Calculated properties

r2SCAN+rVV10 run on InGa₃Se₃S (space group P3m1, no. 156) finished: calculated band gap = 1.08 eV
LDA run on CaGa₂ (space group R-3m, no. 166) finished: calculated band gap = 0.00 eV
B3LYP run on KLaTiO₄ (space group P4/nmm, no. 129) finished: calculated band gap = 4.35 eV; vs observed: band gap 4.09 eV (powder)
r2SCAN run on PtZnGe₂ (space group P-3m1, no. 164), on the lattice of PtZnSn2 finished: calculated band gap = 0.00 eV
HSE06 run on ordered AlP₀.₇₅As₀.₂₅ (space group Amm2, no. 38) finished: calculated band gap = 2.06 eV
revTPSS run on Heusler LiAg2Sn (space group Fm-3m) finished: calculated band gap = 0.00 eV
HSE06@PBE run on SnWO₅ (space group Pmc2₁, no. 26), +2% uniaxial strain along [001] finished: calculated band gap = 3.36 eV
HSE06@PBE run on TaNb₂AsO₁₀ (space group Pm, no. 6) finished: calculated band gap = 3.03 eV
r2SCAN run on K4ZnP2 (space group C2221) finished: calculated band gap = 1.59 eV
PBE run on rutile-type silicon dioxide finished: calculated band gap = 5.28 eV; vs observed: optical gap 8.75 eV (single crystal, 290 K, optical absorption threshold)
mBJ run on HTaO₃ (space group R-3, no. 148) finished: calculated band gap = 3.94 eV; vs observed: HTaO3 (phase not stated): optical gap 4.7 eV (powder, described as N-doped, UV-vis diffuse reflectance)
HSE06 run on HfGeSi₄O₁₂ (space group C2, no. 5) finished: calculated band gap = 6.52 eV